First-principles data

rigid-ion Morse (force field) run on ordered Mg0.5Zn0.5O (P3m1), uniaxial [0001] strain of -1% finished: volume = 11.8 Å³/atom
rVV10 run on Ga2 N1 P1 (P-3m1) finished: volume = 14.1 Å³/atom
LDA run on Mn1 O6 Sr2 Ti1 (P4/mmm), uniaxial [100] strain of +2% (remark: not the ground state) finished: volume = 11.1 Å³/atom
PBEsol run on B4 Co2 Mo1 (Immm), -1.5% (010) biaxial strain finished: volume = 7.9 Å³/atom; vs measured: unstrained B4 Co2 Mo1 (Immm): volume 8.34 Å³/atom (diffraction)